DFT results

## wolframite nickel(II) tungstate
HSEsol results
remark: not the ground state
largest spin moment on one atom: 1.736 μB
observed: ordered moment = 2.25 μB (for Ni, by neutron diffraction, on a single crystal)

## GdY3O4F4 (Cm)
BEEF-vdW results
largest spin moment on one atom: 6.759 μB

## LaBiFeAlO6 (R3)
WC results
remark: not the ground state
largest spin moment on one atom: 3.775 μB

## Fe2PbI6 (C2/m, monoclinic), on the lattice of PbMn2I6
rVV10 results
largest spin moment on one atom: 3.459 μB

## V2CdCl6 (C2/m)
SOGGA results
remark: not the ground state
largest spin moment on one atom: 2.609 μB

## MnLa2O4 (I4/mmm, tetragonal)
HSE06 results
remark: doubtful: the run may have ended in a false, metastable or unconverged electronic or spin state
largest spin moment on one atom: 2.724 μB

## TbNaO2 (I41/amd, tetragonal), +1% biaxial strain in the (001) plane
PBEsol+U results
largest spin moment on one atom: 5.889 μB

## Ti2VHfS8 (P3m1, trigonal), on the lattice of HfZrTi2S8
r2SCAN results
largest spin moment on one atom: 1.309 μB

## MoTeS4 (P2/m, monoclinic), +1% biaxial strain in the (100) plane
HSEsol results
largest spin moment on one atom: 1.862 μB

## MoMnF6 (R-3, rhombohedral)
HSE06 results
largest spin moment on one atom: 4.629 μB

## MoHgInF6 (P312)
HISS results
largest spin moment on one atom: 0.633 μB

## AlCrH6 (R-3, rhombohedral)
PBEsol+SOC results
largest spin moment on one atom: 2.972 μB
largest orbital moment on one atom, in size: 0.018 μB

## Ni3PtO6 (R3, rhombohedral), +2% biaxial strain in the (0001) plane
r2SCAN+rVV10 results
largest spin moment on one atom: 1.608 μB
energy relative to the unstrained cell: 8.409 meV/atom
mean in-plane stress, positive in tension: 6.949 GPa

## LiCo2GaO4 (I-42m)
PBEsol results
largest spin moment on one atom: 2.147 μB

## MoV2TaO6 (R3, rhombohedral)
MS1 results
remark: doubtful
largest spin moment on one atom: 2.382 μB

## copper(II) molybdate-III, -4.5% biaxial strain in the (010) plane
HSE12 results
remark: not the ground state
largest spin moment on one atom: 0.798 μB
energy relative to the unstrained cell: 30.90 meV/atom
mean in-plane stress, positive in tension: -10.34 GPa

## VCoO3 (Cmcm, orthorhombic)
r2SCAN results
largest spin moment on one atom: 2.545 μB

## Cu2CoSiSe4 (I-42m, tetragonal)
r2SCAN+rVV10 results
remark: not the ground state
largest spin moment on one atom: 2.351 μB

## MnLaSbO6 (P312, trigonal), -3% biaxial strain in the (10-10) plane
optB86b-vdW+U results
largest spin moment on one atom: 2.981 μB

## ilmenite-type sodium manganese trichloride, +1.5% biaxial strain in the (11-20) plane
r2SCAN results
largest spin moment on one atom: 4.574 μB
energy relative to the unstrained cell: 1.514 meV/atom
mean in-plane stress, positive in tension: 0.688 GPa

## Sr2MnPbTe4 (P2/m)
DD-RSH-CAM results
largest spin moment on one atom: 4.848 μB

## WTiS2Te2 (P-6m2, hexagonal), +1% uniaxial strain along [11-20]
HSE06 results
largest spin moment on one atom: 0.076 μB

## chromium silicon tritelluride (R-3, rhombohedral)
MS1 results
largest spin moment on one atom: 3.129 μB
observed: ordered moment = 2.86 μB (layered rhombohedral, single crystal, for Cr, 2 K, dc magnetization)

## BaCu3O4 (Cmmm), +1.5% uniaxial strain along [001]
r2SCAN results
largest spin moment on one atom: 0.567 μB
energy relative to the unstrained cell: 0.655 meV/atom
uniaxial stress, positive in tension: 0.935 GPa